r2SCAN meta-GGA run on NiAs-type aluminum phosphide (#194), pressure: 4 GPa (remark: without LO-TO splitting) finished: ω_max(Γ) = 475 1/cm
PBEsol+SOC run on Ni3In (Pm-3m) finished: magnetic moment = 0.2 μ_B/atom
r2SCAN meta-GGA run on La3Tl3Se2STe3 (#8) finished: average bond length from Se to its 3 closest atoms = 3.020 Å, average bond length from S to its 3 closest atoms = 2.873 Å
BEEF-vdW run on ordered GeS1.5Te0.5 (#6) finished: ΔEf = -0.1 eV per atom
HSE06 hybrid DFT run on cubic magnesium peroxide, -2% isotropic strain within the (001) plane finished: theoretical Eg = 6.2 eV; vs expt.: MgO2 (Pa-3): optical gap 4.41 eV (nanostructure, UV-Vis absorption)
PET-MAD-S 1.6+D3(BJ) (machine-learned potential) run on alpha-mercury sulfide, -1.6% isotropic strain within the (11-20) plane (remark: without LO-TO splitting) finished: ω_max(Γ) = 339 1/cm; vs expt.: unstrained HgS (cinnabar, P3121): highest zone-centre phonon 347.6 cm⁻¹ (powder, Raman spectroscopy)
DFT (PBEsol) run on SrNiSiGe2 (#42) finished: V/N = 18 Å³/atom
DFT (PBEsol) run on PdNiIn (#129), keeping the PdNiGe lattice finished: DOS within ~0.2 eV of EF = 0.516 states/eV per atom
TM run on Sn3Zn2SeSTe3 (#8) finished: electron effective mass = 0.43 m_0
rVV10 run on KSnClI2 (#11) finished: theoretical Eg^dir = 2.172 eV
HSE06 hybrid DFT run on 1T-germanium ditelluride (#164) finished: theoretical Eg = 0.0 eV; vs expt.: GeTe2 (amorphous): optical gap 0.85 eV (film, as-deposited, 100 nm thick, Tauc plot)
r2SCAN meta-GGA run on RbPt2Se3 (R-3m) (remark: without LO-TO splitting) finished: ω_max(Γ) = 225 1/cm